DFT results

[r2SCAN+rVV10] Ge2H12B2N2 in P21/c: ρ = 2.030 g/cm^3, mean nearest-neighbour distance = 1.256 Å, a = 4.466 Å, unit-cell parameter b = 7.628 Å, cell length c = 10.82 Å, lattice parameter β (conventional cell) = 113.3 degrees
[DFT-r2SCAN] Pd4CdO8 in R-3m: ρ = 6.152 g/cm^3, mean nearest-neighbour distance = 2.060 Å, a = 6.168 Å, cell length c = 16.37 Å, average nearest-neighbor distance at the 6-coordinate Cd site = 2.356 Å
[DFT-PBEsol] Ba2PbWO6 in C2/m: ρ = 7.966 g/cm^3, mean nearest-neighbour distance = 2.129 Å, a = 10.38 Å, unit-cell parameter b = 6.002 Å, cell length c = 6.178 Å, lattice parameter β (conventional cell) = 124.4 degrees
[DFT-PBEsol] NiAlAsSe in R3m: ρ = 4.943 g/cm^3, mean nearest-neighbour distance = 2.339 Å, a = 3.951 Å, cell length c = 17.86 Å, average nearest-neighbor distance at the 4-coordinate Ni site = 2.310 Å
[DFT-PBEsol] Ti2Ag in Cmmm: ρ = 6.851 g/cm^3, mean nearest-neighbour distance = 2.811 Å, a = 3.970 Å, unit-cell parameter b = 12.03 Å, cell length c = 4.135 Å
[DFT-PBEsol] NiSc2S4 in Fd-3m (remark: not the ground state): ρ = 3.444 g/cm^3, mean nearest-neighbour distance = 2.316 Å, a = 10.22 Å, average nearest-neighbor distance at the 6-coordinate Sc site = 2.550 Å
[DFT-PBEsol] La4RuNi3 in Pmm2: ρ = 7.956 g/cm^3, mean nearest-neighbour distance = 2.792 Å, a = 3.855 Å, unit-cell parameter b = 4.183 Å, cell length c = 10.78 Å, average nearest-neighbor distance at the 9-coordinate Ni site = 2.898 Å
[r2SCAN+D3(BJ)] Mo3TaS7Te in Pm: ρ = 5.932 g/cm^3, mean nearest-neighbour distance = 2.436 Å, a = 5.633 Å, unit-cell parameter b = 3.260 Å, cell length c = 12.51 Å, lattice parameter β (conventional cell) = 90.13 degrees
[DFT-r2SCAN] Lu3O4Br in P4/mmm: ρ = 8.490 g/cm^3, mean nearest-neighbour distance = 2.318 Å, a = 3.841 Å, cell length c = 8.868 Å, average nearest-neighbor distance at the 20-coordinate Br site = 3.616 Å
[DFT-r2SCAN] ordered Hf0.75Zr0.25Fe2 in R3m: ρ = 10.19 g/cm^3, mean nearest-neighbour distance = 2.629 Å, a = 4.983 Å, cell length c = 24.41 Å, average nearest-neighbor distance at the 16-coordinate Zr site = 2.958 Å
[DFT-r2SCAN] Pd2Ge in P4/nmm: ρ = 10.19 g/cm^3, mean nearest-neighbour distance = 2.448 Å, a = 3.808 Å, cell length c = 6.420 Å, shortest Pd–X distance (X any atom) = 2.409 Å; vs experiment: Pd2Ge (Fe2P type, P-62m): density 10.69 g/cm³ (X-ray density)
[DFT-HSE06] RbLaSe2 in R-3m: ρ = 4.639 g/cm^3, mean nearest-neighbour distance = 3.150 Å, a = 4.455 Å, cell length c = 23.88 Å, average nearest-neighbor distance at the 3-coordinate Se site = 3.033 Å; vs experiment: a = 4.431, c = 23.71 Å (153 K, diffraction)
[r2SCAN+rVV10] HgSnSeTe in P6_3mc: ρ = 6.596 g/cm^3, mean nearest-neighbour distance = 2.757 Å, a = 4.266 Å, cell length c = 16.80 Å, average nearest-neighbor distance at the 3-coordinate Hg site = 2.618 Å
[DFT-r2SCAN] MgHg6Te7 in R3m: ρ = 7.124 g/cm^3, mean nearest-neighbour distance = 2.837 Å, a = 4.647 Å, cell length c = 79.32 Å, average nearest-neighbor distance at the 4-coordinate Mg site = 2.807 Å
[DFT-r2SCAN] Cs2KInH4 in Cm: ρ = 3.306 g/cm^3, mean nearest-neighbour distance = 2.420 Å, a = 8.926 Å, unit-cell parameter b = 8.478 Å, cell length c = 5.626 Å, lattice parameter β (conventional cell) = 90.48 degrees
[DFT-HSE06] Ga2Al4P3Sb3 in Pmm2: ρ = 3.989 g/cm^3, mean nearest-neighbour distance = 2.469 Å, a = 4.100 Å, unit-cell parameter b = 4.100 Å, cell length c = 17.47 Å
[DFT-r2SCAN] ScHf2NbC4 in P2/m: ρ = 9.315 g/cm^3, mean nearest-neighbour distance = 2.277 Å, a = 5.606 Å, unit-cell parameter b = 3.248 Å, cell length c = 5.629 Å, lattice parameter β (conventional cell) = 109.2 degrees
[HSE06+D3] La2SnBr2 in R-3m: ρ = 5.099 g/cm^3, mean nearest-neighbour distance = 3.128 Å, a = 4.547 Å, cell length c = 30.36 Å, average nearest-neighbor distance at the 3-coordinate Br site = 3.110 Å
[DFT-r2SCAN] Ni2AuAl4 in R-3m: ρ = 6.439 g/cm^3, mean nearest-neighbour distance = 2.436 Å, a = 3.818 Å, cell length c = 25.88 Å, average nearest-neighbor distance at the 8-coordinate Au site = 2.683 Å
[DFT-PBEsol] MnNbRh2 in P4/mmm: ρ = 10.24 g/cm^3, mean nearest-neighbour distance = 2.657 Å, a = 2.869 Å, cell length c = 20.91 Å, average nearest-neighbor distance at the 12-coordinate Nb site = 2.804 Å
[DFT-PBEsol] Mo3Co4Ni5 in P4/mmm: ρ = 9.934 g/cm^3, mean nearest-neighbour distance = 2.502 Å, a = 3.551 Å, cell length c = 10.83 Å, average nearest-neighbor distance at the 12-coordinate Mo site = 2.525 Å
[DFT-r2SCAN] In6Al2Sb3As5 in R3m: ρ = 5.217 g/cm^3, mean nearest-neighbour distance = 2.634 Å, a = 4.366 Å, cell length c = 85.75 Å, average nearest-neighbor distance at the 4-coordinate Sb site = 2.739 Å
[r2SCAN+D3(BJ)] Zr3Se5Te in R3: ρ = 5.514 g/cm^3, mean nearest-neighbour distance = 2.711 Å, a = 6.616 Å, cell length c = 18.97 Å, average nearest-neighbor distance at the 6-coordinate Zr site = 2.726 Å
[r2SCAN+D3(BJ)] CuOF in C2/m: ρ = 4.666 g/cm^3, lattice parameter β (conventional cell) = 103.1 degrees
[DFT-PBEsol] MnPd in P4/mmm (remark: not the ground state): ρ = 9.292 g/cm^3, mean nearest-neighbour distance = 2.672 Å, distance from manganese to the closest atom in its first coordination shell = 2.672 Å
[DFT-r2SCAN] TiN in Pm-3m: ρ = 4.422 g/cm^3, mean nearest-neighbour distance = 2.058 Å, a = 4.115 Å, shortest Ti–X distance (X any atom) = 2.058 Å; vs experiment: TiN (B1, Fm-3m): density 5.432 g/cm³ (calculated from lattice constant)
[DFT-r2SCAN] Nb2GaSn3 in Fdd2: ρ = 7.768 g/cm^3, mean nearest-neighbour distance = 2.837 Å, a = 5.667 Å, unit-cell parameter b = 18.81 Å, cell length c = 9.814 Å, average nearest-neighbor distance at the 15-coordinate Ga site = 3.344 Å
[DFT-r2SCAN] Nb4W2Ta3 in P-3m1: ρ = 13.56 g/cm^3, mean nearest-neighbour distance = 2.787 Å, a = 4.640 Å, cell length c = 8.421 Å
[DFT-r2SCAN] CaY2Au2AgIn3 in Cm: ρ = 8.505 g/cm^3, mean nearest-neighbour distance = 2.925 Å, a = 15.67 Å, unit-cell parameter b = 7.806 Å, cell length c = 7.842 Å, lattice parameter β (conventional cell) = 119.9 degrees
[r2SCAN+D3(BJ)] C14H18Ag2Cl4P2 in C2/m: ρ = 2.052 g/cm^3, mean nearest-neighbour distance = 1.334 Å, a = 18.77 Å, unit-cell parameter b = 6.657 Å, cell length c = 8.305 Å, lattice parameter β (conventional cell) = 109.1 degrees
[DFT-r2SCAN] ZnNi5 in P6/mmm: ρ = 8.244 g/cm^3, mean nearest-neighbour distance = 2.380 Å, a = 4.568 Å, cell length c = 4.001 Å, shortest Ni–X distance (X any atom) = 2.284 Å
[HSE06+D3] monoclinic benzene (C6H6) in P21/c: ρ = 1.131 g/cm^3, mean nearest-neighbour distance = 1.083 Å, lattice parameter β (conventional cell) = 111.5 degrees, distance from carbon to the closest atom in its first coordination shell = 1.083 Å, d_max from C to its first coordination shell = 1.083 Å